First-principles data

Q: What does DFT-r2SCAN give for Ruddlesden-Popper Sr₂TiO₄ (#139)?
A: The calculated electronic band gap is 2.43 eV.
When Sr2TiO4 (I4/mmm) is measured, the optical gap is 3.46 eV (from a Tauc plot for an indirect gap, at an unstated temperature, by diffuse reflectance, on a powder).

Q: What does DFT (LDA) give for RuAgF₆ (#163) (pressure: 10 GPa)?
A: The calculated electronic band gap is 0.25 eV.